DFT results

* Ni2GeSi in P21: BLYP calculated band gap E_g 0.0 eV
* cubic perovskite potassium magnesium fluoride: PBE calculated band gap E_g 7.3 eV
* NbW₃Se₈ in P-6m2: PBE+D3(BJ) calculated band gap E_g 0.0 eV
* β-tridymite silica in P6₃/mmc, +3% shear deformation between [1-100] and [11-20]: HSE06@PBE calculated band gap E_g 7.1 eV; vs measured: unstrained SiO2 (phase not stated): band gap = 9.0 eV (indirect)
* β-Si3N4 in P63/m, at 4 GPa: HSE06@PBE calculated band gap E_g 5.8 eV; vs measured: Si3N4 (amorphous) at ambient pressure: band gap = 5.0 eV (approximate value)
* ZnCdGaSc₃O₈ in R3m, keeping the ZnCdGaAl₃O₈ lattice: r2SCAN+D3(BJ) calculated band gap E_g 4.2 eV
* 3R-MoSSe in R3m, -2% biaxial strain in the (0001) plane: PBE calculated band gap E_g 0.7 eV; vs measured: MoSSe (P3m1): optical gap = 1.78 eV (film, 1 layer, 0 K, photoluminescence of the neutral exciton)
* CdZnS₂ in P-6m2: rev-vdW-DF2 calculated band gap E_g 1.1 eV
* HfWO5 in Pm, -3% biaxial strain in the (010) plane: PBEsol (remark: doubtful) calculated band gap E_g 0.0 eV
* InGa₂Al₂P₅ in R3m: PBE calculated band gap E_g 1.2 eV
* CrCl2 in Pnn2: optB88-vdW calculated band gap E_g 0.8 eV
* kyanite (Al2SiO5) in P-1, +3% uniaxial strain along [001], other dimensions held: HSE06@PBE calculated band gap E_g 7.3 eV; vs measured: unstrained Al2SiO5 (kyanite, P-1): band gap = 9.4 eV (300 K, normal-incidence specular reflectance)
* Pb3S2Se in I4/mmm, +1% uniaxial strain along [001]: r2SCAN calculated band gap E_g 0.7 eV
* ScInAl₂N₄ in I-4: PBE calculated band gap E_g 2.5 eV
* HfSnS₄, atomically thin sheet: LDA calculated band gap E_g 0.2 eV
* cubic perovskite potassium zinc fluoride, uniaxial strain ε = -1% along [001]: GW (G₀W₀@PBE) calculated band gap E_g 7.3 eV